| Crystal | Space group | Case | Method | Result | experiment |
|---|---|---|---|---|---|
| TaWTi | #38 | - | HSE | formation energy from the elements 0.0 eV/atom | - |
| MoN | #194 | (11-20) plane strained biaxially by -1.2% | HSE | volume 10 Å³/atom | unstrained MoN (P63mc): volume = 10.01 Å³/atom (diffraction) |